Simulation summary

Within DFT-r2SCAN, hexagonal Y₃Ge₅ (P-62c, hexagonal) is found to have a volume per atom of 21.5 Å³ per atom. Within DFT-r2SCAN, cubic Ag₆YO₈Cl (Fm-3m, cubic) is found to have a volume per atom of 15.1 Å³ per atom. tetragonal SnBaK₂Te₄ (I-42m, tetragonal) was studied in r²SCAN+rVV10, where its volume per atom equals 36.8 Å³ per atom. Within DFT-r2SCAN, LaMgCu (C2/m) is found to have a volume per atom of 24.6 Å³ per atom. Within DFT-r2SCAN, K2TeClF5 (P21/c) is found to have a volume per atom of 19.7 Å³ per atom. Experimentally, it has a volume of 19.96 Å³/atom (diffraction). monoclinic AuMg₁₁Sr (C2/m, monoclinic) was studied in DFT-r2SCAN, where its volume per atom equals 23.6 Å³ per atom. Within DFT-r2SCAN, rhombohedral Ga₂Ir₃Mg₂ (R-3m, rhombohedral) is found to have a volume per atom of 15.8 Å³ per atom. Within r²SCAN+rVV10, tetragonal HgCsBr₂ (I-42m, tetragonal) is found to have a volume per atom of 37.4 Å³ per atom. orthorhombic Al₂AuMg (Cmcm, orthorhombic) was studied in DFT-r2SCAN, where its volume per atom equals 17.9 Å³ per atom. orthorhombic PaSrLiSe₄ (Imma, orthorhombic) was studied in r²SCAN+rVV10, where its volume per atom equals 27.3 Å³ per atom. tetragonal InY₅Se₄ (I4/m, tetragonal) was studied in r²SCAN+rVV10, where its volume per atom equals 24.9 Å³ per atom. Within DFT-r2SCAN, tetragonal VNa₂CsO₄ (I-42m, tetragonal) is found to have a volume per atom of 16.7 Å³ per atom.